Calculated properties

Within r²SCAN, CaYPd6 [P63/mmc] is found to have a volume of 17.2 Å³/atom.

orthorhombic Os₆Mg₁₅Sb₂H₃₆ [Imm2, #44] was studied in r²SCAN, where its volume equals 9.9 Å³/atom.

In the lab, MgNb2O6 (Pbcn) shows a volume of 11.31 Å³/atom (diffraction). trigonal magnesium metaniobate [P3̄1m, #162] was studied in r²SCAN, where its volume equals 11.6 Å³/atom.

Within r²SCAN, trigonal ZnPb₃Si₅O₁₄ [P321, #150] is found to have a volume of 12.7 Å³/atom.

Experiment gives ZnWO4 (P2/c) a volume of 11.07 Å³/atom (293 K, diffraction). Within r²SCAN, sanmartinite (zinc tungsten oxide) is found to have a volume of 11.0 Å³/atom.

Within r2SCAN+rVV10, monoclinic ZnBa₂Cl₆ [P2₁, #4] is found to have a volume of 27.0 Å³/atom.

Within r2SCAN+rVV10, tetragonal MgNa₃SbTe [P4/nmm, #129] is found to have a volume of 29.7 Å³/atom.

Within r2SCAN+rVV10, CsN2 [Immm] is found to have a volume of 24.5 Å³/atom.

Within r²SCAN, trigonal Hg₄Nb₂Ta₈C₅ [P3̄m1, #164] is found to have a volume of 15.9 Å³/atom.

monoclinic Sn₉Cu₆Rh₁₄ [C2/m, #12] was studied in r²SCAN, where its volume equals 15.4 Å³/atom.

Experiment gives RhSb (Pnma) a volume of 18.26 Å³/atom (diffraction). Within PBEsol, MnP-type RhSb is found to have a volume of 18.2 Å³/atom.

triclinic AlGa₇Be₃I₁₆ [P1, #1] was studied in r2SCAN+rVV10, where its volume equals 35.4 Å³/atom.

Li4TiS4 [I-4] (no spin) was studied in r2SCAN+rVV10, where its volume equals 19.3 Å³/atom.

Within r²SCAN, hexagonal Al₃Pd₂Th [P6/mmm, #191] is found to have a volume of 18.1 Å³/atom.

In experiments on HgBaO2 (P6322), the volume is 20.59 Å³/atom (diffraction). rhombohedral HgBaO₂ [R3̄m, #166] was studied in r²SCAN, where its volume equals 23.9 Å³/atom.

Within r²SCAN, tetragonal NbHfC₂ [P4/mmm, #123] is found to have a volume of 11.8 Å³/atom.